{"formula": "Ti2MoGe2", "sg": "P4/mbm, tetragonal", "xc": "r²SCAN", "enthalpy of formation [eV atom⁻¹]": -0.6}
{"formula": "InGa2AlO6", "sg": "P-1, triclinic", "xc": "r²SCAN", "enthalpy of formation [eV atom⁻¹]": -2.3}
{"formula": "Fe7Sb10O18Br8", "sg": "P-1", "xc": "r²SCAN+U+rVV10", "enthalpy of formation [eV atom⁻¹]": -1.4}
{"formula": "Zn2(BO3)(OH)", "sg": "P21, monoclinic", "xc": "r²SCAN+rVV10", "enthalpy of formation [eV atom⁻¹]": -1.9, "lab value": "formation enthalpy -3030 kJ/mol for Zn4B2H2O8 (powder, solution calorimetry in hydrochloric acid)"}
{"formula": "Li6MoN4", "sg": "P42/nmc, tetragonal", "xc": "r²SCAN+rVV10", "enthalpy of formation [eV atom⁻¹]": -0.9}
{"formula": "MnNi5", "sg": "C2/m, monoclinic", "xc": "r²SCAN", "enthalpy of formation [eV atom⁻¹]": -0.1}
{"formula": "SrLa2Ta2N6", "sg": "I4/mmm, tetragonal", "xc": "r²SCAN", "enthalpy of formation [eV atom⁻¹]": -1.5}
{"formula": "double perovskite Ca3WO6", "xc": "r²SCAN+U", "enthalpy of formation [eV atom⁻¹]": -3.1, "lab value": "formation enthalpy -2930.5 kJ/mol (298 K)"}
{"formula": "Ag2BeGeSe4", "sg": "I-4, tetragonal", "xc": "r²SCAN", "enthalpy of formation [eV atom⁻¹]": -0.4}
{"formula": "Fe7Al12", "sg": "P-1", "xc": "r²SCAN", "enthalpy of formation [eV atom⁻¹]": -0.2}
{"formula": "Li2CaAl2Si2", "sg": "R-3m, rhombohedral", "xc": "r²SCAN", "enthalpy of formation [eV atom⁻¹]": -0.3}
{"formula": "C15 CaIr2", "xc": "r²SCAN", "enthalpy of formation [eV atom⁻¹]": -0.5}
{"formula": "MgMoF6", "sg": "R-3, rhombohedral", "xc": "r²SCAN+U", "enthalpy of formation [eV atom⁻¹]": -3.2}
{"formula": "strontianite (SrCO3)", "sg": "Pnma", "xc": "r²SCAN", "enthalpy of formation [eV atom⁻¹]": -2.5, "lab value": "formation enthalpy -1220.1 kJ/mol (298 K)"}
{"formula": "wurtzite-derived Mg2PN3", "xc": "r²SCAN", "enthalpy of formation [eV atom⁻¹]": -1.1}
{"formula": "Cu3VTe3Se", "sg": "R3m", "xc": "r²SCAN", "enthalpy of formation [eV atom⁻¹]": -0.4}
{"formula": "Y2SiTe", "sg": "I41/amd", "xc": "r²SCAN", "enthalpy of formation [eV atom⁻¹]": -1.2}
{"formula": "Mg3Nb6O11", "sg": "P-3m1", "xc": "r²SCAN", "enthalpy of formation [eV atom⁻¹]": -2.7}
{"formula": "Pb2HfZrO6", "sg": "R3, rhombohedral", "xc": "r²SCAN", "enthalpy of formation [eV atom⁻¹]": -2.7}
{"formula": "K2Na4Co2O5", "sg": "P42/mnm, tetragonal", "xc": "r²SCAN+rVV10", "enthalpy of formation [eV atom⁻¹]": -1.4}
{"formula": "Ba2Au17", "sg": "R-3m, rhombohedral", "xc": "r²SCAN", "enthalpy of formation [eV atom⁻¹]": -0.3}
{"formula": "ReMn2B", "sg": "Cmcm", "xc": "r²SCAN", "enthalpy of formation [eV atom⁻¹]": -0.2}
{"formula": "Ca2NiTeO6", "sg": "P21/c, monoclinic", "xc": "r²SCAN+U", "enthalpy of formation [eV atom⁻¹]": -2.2}
{"formula": "Ga2AlAsSe3", "sg": "Cm", "xc": "r²SCAN+rVV10", "enthalpy of formation [eV atom⁻¹]": -0.7}
{"formula": "CdBeO2", "sg": "I-42d, tetragonal", "xc": "r²SCAN", "enthalpy of formation [eV atom⁻¹]": -2.0}
{"formula": "rhombohedral BiFeO3", "xc": "r²SCAN+U", "enthalpy of formation [eV atom⁻¹]": -1.5}
{"formula": "MnRhSi", "sg": "Pnma, orthorhombic", "xc": "r²SCAN", "enthalpy of formation [eV atom⁻¹]": -0.7}
{"formula": "ScNi2Si3", "sg": "I4/mmm, tetragonal", "xc": "r²SCAN", "enthalpy of formation [eV atom⁻¹]": -0.7}
{"formula": "Sn5Se6", "sg": "C2/m, monoclinic", "xc": "r²SCAN", "enthalpy of formation [eV atom⁻¹]": -0.4}
{"formula": "NaAsTe2", "sg": "C2, monoclinic", "xc": "r²SCAN+rVV10", "enthalpy of formation [eV atom⁻¹]": -0.4}
{"formula": "orthorhombic MnNiGe", "xc": "r²SCAN", "enthalpy of formation [eV atom⁻¹]": -0.3}
{"formula": "MnCuGa", "sg": "Imma, orthorhombic", "xc": "r²SCAN", "enthalpy of formation [eV atom⁻¹]": -0.2}